[PBE+U] Cr2O11Ti4 in C2/m: magnetic moment per atom = 0.35 Bohr magnetons per atom
[r2SCAN] AlAs2In2Sb in Imm2, ε_[001] = +1.2%, uniaxial: first-shell Al bond distance (max.) = 2.658 angstrom, average Poisson strain = -0.399 %
[PBE] CoMnNb2Sb2 in R3m, ε_[11-20] = +1.5%, uniaxial: total energy per atom referenced to zero strain = 2.231 meV/atom, stress along the uniaxial loading direction (positive for tension) = 2.748 GPa
[HSE03] cubic perovskite BaO3Ru: calculated E_gap = 0.00 eV
[PBEsol] Ti2AlC MAX phase in P63/mmc, at 6 GPa: mean density of states in a window of roughly ±0.2 eV centred on E_F = 0.343 states/eV per atom
[Stillinger-Weber (force field)] Hg5S4Se in R3m: atomic volume = 25.7 Å³/atom
[PBEsol] InLaLi2 in Fm-3m, under an applied pressure of 0.5 GPa: atomic volume = 21.5 Å³/atom
[SCAN] SSeSn2, atomically thin sheet, uniaxial strain of -1.2% parallel to the shortest primitive vector: total energy per atom referenced to zero strain = 0.894 meV/atom, in-plane uniaxial stress (+ tensile, − compressive) = -0.541 N/m
[GW (G0W0@PBE)] zinc-blende CdTe in F-43m, biaxially strained by +1% in the (111) plane: calculated E_g^dir = 1.315 eV [experiment: unstrained CdTe (cubic, F-43m): band gap = 1.45 eV]
[SevenNet-0 (machine-learned potential)] Mg3P2 in Pn-3m, biaxially strained by -0.75% in the (111) plane: total energy per atom referenced to zero strain = 0.894 meV/atom, mean biaxial stress (tension positive) = -0.866 GPa
[r2SCAN] TaMo3N4 in R-3m, at 1.5 GPa: atomic volume = 10.2 Å³/atom
[r2SCAN] HgO14P4V2 in P-1, biaxially strained by -3% in the (010) plane: lattice constant a = 4.689 angstrom, b lattice parameter = 7.090 angstrom, cell length c = 7.802 angstrom, density = 4.365 g/cc, average nearest-neighbour interatomic distance = 1.592 angstrom, d_min(V–first shell) = 1.921 angstrom [experiment: HgO14P4V2 (P-1): a = 4.848, b = 6.892, c = 8.077 Å (single crystal, single-crystal X-ray diffraction, on the paper's own axes)]
[LDA] beta-Zn2V2O7 in C2/m, at 6 GPa: hole eff. mass (directional harmonic avg.) = 2.215 m0
[PBEsol] CdK2P2Zn in P-6m2: atomic volume = 25.6 Å³/atom
[SevenNet-l3i5 (machine-learned potential)] BiKO6Ti2 in Amm2: atomic volume = 12.7 Å³/atom
[PBE] AgGaSeTe in Cc, biaxially strained by -2.4% in the (001) plane: calculated E_gap = 0.36 eV
[HSE06] RbLiPb2Cl6 in P4/mmm: calculated E_g^dir = 2.358 eV
[LDA] CdHgBr4 in P-4m2: hole eff. mass (directional harmonic avg.) = 0.573 m0, Hill-averaged shear modulus G_H = 5.72 GPa, Hill Young's modulus E_H = 15.68 GPa, elastic stiffness coefficient c11 = 38.10 GPa, elastic stiffness coefficient c12 = 10.68 GPa
[LDA] AlBNP in P-6m2 (remark: doubtful: it includes the strain energy of another functional's geometry): heat of formation = 1.49 eV per atom
[LDA] AlBi2LiPb in Pmmm, biaxially strained by +2.4% in the (001) plane (remark: doubtful: the k-mesh, or the interpolation on it, may be too coarse): mean density of states in a window of roughly ±0.2 eV centred on E_F = 0.565 states/eV per atom
[PBE+D3(BJ)] CuAu-type GaInP2: atomic volume = 22.8 Å³/atom
[r2SCAN] GeSi in C2/m: atomic volume = 21.3 Å³/atom
[rVV10] Ga2SeTe in P-6m2 (remark: without LO-TO splitting): highest optical phonon frequency at Γ = 275 cm-1
[PBEsol] ZrTaGe2 in Pmm2, -2.4% uniaxial strain along [010]: first-shell Ta bond distance (max.) = 3.129 angstrom, average Poisson strain = 0.985 %